Computed values

| compound | space group | system | functional | remark | result | measured |
|---|---|---|---|---|---|---|
| CsRb$_{2}$InBrCl$_{3}$ | Pm | - | LDA | - | electron effective mass m* 0.61 mₑ | - |
| Na$_{3}$Hg$_{2}$In$_{3}$Te$_{8}$ | P-4 | - | HSE06 | - | calculated electronic band gap 1.25 eV | - |
| B8 aluminum phosphide | - | - | OFR2 | - | atomic volume 16.0 A^3/atom | - |
| Ca2Au2SeTeF2 | P4mm | on the lattice of Ca2Ag2SeTeF2 | HISS | - | calculated lowest direct bandgap 1.405 eV | - |
| Sr$_{2}$H$_{3}$Br | P-3m1 | - | BLYP | doubtful | electron effective mass m* 0.70 mₑ | - |
| beta-silver aluminate | - | under biaxial strain of -2.4% in the (001) plane | LDA | - | calculated lowest direct bandgap 0.986 eV | - |
| CsInSe | C2/m | - | TPSSh | - | calculated electronic band gap 1.58 eV | - |
| ErNbSi | P4/nmm | - | PBEsol | - | magnetic moment 0.82 Bohr magnetons per atom | - |
| Ca$_{2}$SeTe | P4/mmm | - | r2SCAN | - | calculated lowest direct bandgap 2.158 eV | - |
| Ni$_{6}$Ge$_{2}$Si | P-62m | under biaxial strain of +2% in the (0001) plane | HSE06 | - | density of states within about 0.2 eV of the Fermi energy 0.207 states/eV per atom | - |
| Li$_{2}$TiTeO$_{6}$ | Fm-3m | - | HSE06 | - | strong-absorption onset (α = 10 μm⁻¹) 4.913 eV; optical reflectance for 589 nm light 10.74 %; refractive index n (λ = 589 nm) 1.975; k (589 nm) 0.000; refractive index n (λ = 193 nm) 1.542; k (193 nm) 1.085 | - |
| HgYOSe | C2 | - | r2SCAN | doubtful | polycrystalline transverse sound velocity 1.746 km s⁻¹; elastic Debye temperature θ$_{D}$ 207.6 K | - |
| Cd$_{4}$Hg$_{2}$S$_{4}$TeSe | P1 | under biaxial strain of +1.5% in the (001) plane | MS1 | - | calculated lowest direct bandgap 0.507 eV | - |
| ZnO | P3m1 | - | PBEsol | - | atomic volume 11.8 A^3/atom | ZnO (P63mc): volume 11.90 Å³/atom (293 K, diffraction) |
| Pb$_{6}$S$_{5}$ | C2/m | under biaxial strain of +1% in the (001) plane | r2SCAN | - | maximum first-shell S–neighbour separation r$_{max}$ 3.007 Å; ε$_{⊥}$ (normal to the (001) plane) -1.245 % | - |
| RbRhTe$_{2}$ | R-3m | using the KRhTe$_{2}$ cell parameters | HSE06 | without LO-TO splitting | maximum zone-center phonon frequency (no LO-TO splitting) 213 1/cm | - |
| Pd2B | C2/m | - | r2SCAN | - | atomic volume 12.0 A^3/atom | Pd2B (Pnnm): volume 12.47 Å³/atom (diffraction) |
| TaPdNi$_{2}$Ge$_{2}$ | P4mm | - | LDA | doubtful: it includes the strain energy of another functional's geometry | ΔE$_{f}$ -0.37 eV per atom | - |
| HfZrTa$_{2}$Ge$_{2}$ | I4mm | -1% uniaxial deformation along [110] | PBEsol | without LO-TO splitting | maximum zone-center phonon frequency (no LO-TO splitting) 250 1/cm | - |
| LaTiAs$_{2}$ | R-3m | - | r2SCAN | - | ΔE$_{f}$ -1.33 eV per atom | - |
| ZrIrCuZn | I-4m2 | - | PBEsol | - | softest optical mode frequency at q = 0 (negative if unstable) 126.0 1/cm | - |
| Pd$_{2}$AgGa | P4/mmm | - | LDA | - | atomic volume 14.4 A^3/atom | - |
| Ba2N2Br | C2/c | - | HSE06 | - | K$_{0}$ 36 GPa | - |
| Nb2IrCo3 | R-3m | on the lattice of Zr2IrCo3 | HSE06 | doubtful: the cells may be in different spin or electronic states, so their differences needn't come from the stated change; without LO-TO splitting | maximum zone-center phonon frequency (no LO-TO splitting) 372 1/cm | - |
| Sc$_{6}$Cr$_{2}$InS$_{3}$ | C2/m | - | r2SCAN+rVV10 | not the ground state | atomic volume 20.0 A^3/atom | - |
| In2Se5S | P1 | +2% uniaxial strain along [001] | DD-r2SCANH | - | calculated electronic band gap 1.59 eV | - |
| ZrCuGe | P-62m | - | PBEsol | - | density of states within about 0.2 eV of the Fermi energy 0.567 states/eV per atom; G$_{VRH}$ 77.25 GPa; polycrystalline Young's modulus (Hill) 196.8 GPa; C$_{11}$ 220.9 GPa; C$_{12}$ 95.52 GPa; C$_{13}$ 111.3 GPa | - |
| Ba$_{2}$SrCl$_{6}$ | P-62m | +4.5% shear, axes [1-100] and [0001] | PBEsol | without LO-TO splitting | maximum zone-center phonon frequency (no LO-TO splitting) 228 1/cm | - |
| Hf$_{3}$SSe$_{2}$Te$_{3}$ | P3m1 | - | HSE06+D3(BJ) | - | calculated electronic band gap 0.00 eV | - |
| CaLaZn$_{4}$ | F-43m | - | PBEsol | without LO-TO splitting | maximum zone-center phonon frequency (no LO-TO splitting) 180 1/cm | - |
| tantalum ditelluride | R3m | - | LDA | - | atomic volume 25.4 A^3/atom | TaTe2 (C2/m): volume 26.32 Å³/atom (diffraction) |
| BaAgO$_{2}$ | P4/mmm | - | LAK | - | density of states within about 0.2 eV of the Fermi energy 0.152 states/eV per atom; Fermi velocity averaged over the Fermi surface 8.557 10⁵ m/s | - |